We ran mBJ on ordered YGa₀.₅Al₀.₅O₃ [P6̄m2, No. 187] and found that its directionally averaged hole effective mass (harmonic mean) is 1.454 m_0.
We ran PBE on ordered PdNiGe₀.₅Si₁.₅ [Pm, No. 6] (-1.2% biaxial strain parallel to (010)) and found that its longest center-to-vertex distance in the Si coordination polyhedron is 2.786 Å and its out-of-plane strain normal to (010) is 2.057 %.
We ran PW91 on ordered Mg₀.₃₇₅Zn₀.₆₂₅O [P3m1, No. 156] ([112̄0], [0001] shear strain component = +3%) and found that its directionally averaged hole effective mass (harmonic mean) is 0.955 m_0.
We ran PET-OMat-S (machine-learned potential) on B₃AlIn₂N₆ [P31m, No. 157] and found that its minimum optical phonon frequency ω_min at the Γ point (imaginary modes negative) is -150.3 cm^-1.
We ran PBEsol on AlGa₄InAs₆ [Cm, No. 8] and found that its mean atomic volume is 23.6 A^3/atom.
We ran r²SCAN on Ti₄Co₃MgO₁₂ [Im3̄, No. 204] and found that its max. atomic spin moment ms is 2.650 Bohr magnetons.
We ran r²SCAN on Pd₃CoGe₂Si₂ [Pm, No. 6] and found that its average DOS within approximately ±0.2 eV of the Fermi level is 0.280 states/eV per atom.
We ran revPBE on SrO₂ [I4₁/amd, No. 141] and found that its relative energy vs. the I4/mmm polymorph is 737.6 meV per atom.
We ran SCAN on NaS [Pm-3m] (at 6 GPa) and found that its average DOS within approximately ±0.2 eV of the Fermi level is 0.744 states/eV per atom and its mean carrier speed at the Fermi energy is 5.914 10⁵ m/s.
We ran PBEsol on ZnPbTe₂ [R3̄m, No. 166] and found that its mean atomic volume is 27.6 A^3/atom.
When Zr₂NO [R3̄m, No. 166] (at p = 10 GPa) is calculated with PBEsol, the ΔV/V0 is -3.901 %.
When ordered CoS₀.₅Se₀.₅ [P4̄m2, No. 115] is calculated with r²SCAN, the average DOS within approximately ±0.4 eV of the Fermi level is 0.980 states/eV per atom.
When Li4AuF5 [R-3m] is calculated with PBE, the formation energy per atom is -2.43 eV/atom.
We ran PBE on V₂TiWO₈ [C2/m, No. 12] and found that its length of lattice vector a is 9.371 Å, its b-axis lattice constant is 5.864 Å, its c is 4.678 Å, its D_calc is 5.964 g/cc, its mean nearest-neighbour (NN) spacing is 1.957 Å and its lattice parameter β (conventional cell) is 90.87 deg.
When WTaN₂ [P6̄m2, No. 187] is calculated with LDA, the mean atomic volume is 10.2 A^3/atom.
When CuMg₄O₅ [I4/m, No. 87] is calculated with PBE+D3(BJ), the mean atomic volume is 9.6 A^3/atom.
We ran r²SCAN on ZnCdIn4Se8 [C2] (-0.5% uniaxial strain along [001]) and found that its mean atomic volume is 28.3 A^3/atom.
We ran PET-MAD-S 1.6 (machine-learned potential) on zinc-blende FeN [F-43m] (-2.4% biaxial strain in the (001) plane) (remark: without LO-TO splitting) and found that its highest-frequency Γ mode without LO–TO splitting is 683 cm^-1.
When NaSbSeTe [P3m1] is calculated with PBE (remark: doubtful: it relaxed to a cell whose proportions differ from the given one's by over 8%), the calculated Eg (direct) is 0.694 eV.
We ran PBEsol on α-cristobalite SiO₂ [P4₁2₁2, No. 92] ([110], [001] shear strain component = +1.5%) and found that its calculated Eg (direct) is 5.562 eV. In the lab, unstrained SiO2 (P42/mnm) shows an optical gap of 8.75 eV (single crystal, 290 K, optical absorption threshold).
We ran PBEsol on ScGaO₃ [R3m, No. 160] (keeping the GaAlO₃ lattice) and found that its static dielectric constant is 14.4.
When MnFe2 [C2/m] (-1.5% uniaxial strain along [100]) is calculated with vdW-DF-cx (remark: doubtful), the average DOS within approximately ±0.4 eV of the Fermi level is 1.248 states/eV per atom and the max. atomic spin moment ms is 1.320 Bohr magnetons.
When a two-dimensional crystal of GaAsP₂ (uniaxially strained by +1.5% along a shortest lattice vector) is calculated with PBE, the energy difference ΔE with respect to the unstrained lattice is 1.596 meV per atom and the σ2D (uniaxial, tensile positive) is 1.076 N/m.
When ordered In₀.₅Ga₀.₅P [P3m1, No. 156] (+2% strain applied along the [112̄0] axis) is calculated with HSE06@PBE, the calculated Eg is 1.28 eV. As measured, unstrained In0.5Ga0.5P (alloy, F-43m) has a band gap of 1.9 eV (295 K).